Computed values

| compound | space group | system | measured | method | remark | result |
|---|---|---|---|---|---|---|
| LuO3Y | P3m1 | - | - | PBE | - | hole effective mass (harmonic mean over directions) 0.892 mₑ |
| RuTa | R-3m | - | RuTa (P4/mmm): volume = 15.37 Å³/atom (diffraction) | SevenNet-0 (machine-learned potential) | - | average volume per atom 16.5 A^3/atom |
| BRuY | P-62m | - | - | PET-MAD-S 1.6 (machine-learned potential) | - | average volume per atom 15.2 A^3/atom |
| Zn3Zr | Fm-3m | - | - | PBE | - | bulk modulus 97 GPa |
| HfSi | P63/mmc | at a pressure of 4.5 GPa | HfSi (Pnma) at ambient pressure: volume = 16.97 Å³/atom (diffraction) | PET-OMat-S (machine-learned potential) | - | average volume per atom 19.4 A^3/atom |
| GeO4Zr | I-4m2 | - | - | LDA | doubtful | hole effective mass (harmonic mean over directions) 5.203 mₑ |
| Cd3Ge2Pt3 | Pmm2 | - | - | PBE | doubtful | near-Fermi-level density of states (DOS, window half-width ≈ 0.2 eV) 0.296 states/eV per atom |
| ordered Si0.375Ge0.625 | Cm | (001) biaxial strain, ε = +0.5% | - | LDA | - | ΔE vs. the undeformed cell 0.569 meV atom⁻¹; mean in-plane normal stress in the tension-positive convention 0.865 GPa |
| PtCoNi2Si4 | Pm | - | - | PET-OMat-S (machine-learned potential) | without LO-TO splitting | top zone-centre optical mode 433 cm⁻¹ |
| NbO8TaV2 | C2/m | (100) biaxial strain, ε = +3% | - | LDA | - | average volume per atom 10.7 A^3/atom |
| ordered MoSe0.5Te1.5 | P3m1 | - | - | GW (G0W0 from PBE) | - | calculated Eg (direct) 1.188 eV |
| cubic CZr | - | (110) biaxial strain, ε = +0.8% | - | PBE | - | near-Fermi-level density of states (DOS, window half-width ≈ 0.2 eV) 0.154 states/eV per atom; avg. Fermi velocity vF 5.508 10⁵ m/s |
| K10EuSn12 | I-43m | - | - | PBE+U | - | maximum local spin moment 6.730 Bohr magnetons |
| cubic pyrochlore Cd2O7Re2 | - | - | - | PBE | - | magnetic moment 0.12 μB/atom |
| LiSbSe2 | Cm | - | - | LDA | - | avg. NN distance at the Sb site (4 neighbors) 2.743 Å |
| CdSn2O3 | C2/m | -1.2% uniaxial strain along [010] | - | r2SCAN | - | a 9.998 Å; b-axis length 5.422 Å; c-axis length 8.542 Å; calculated density 6.250 g/cc; mean NN distance 2.154 Å; shortest Sn nearest-neighbour distance 2.121 Å |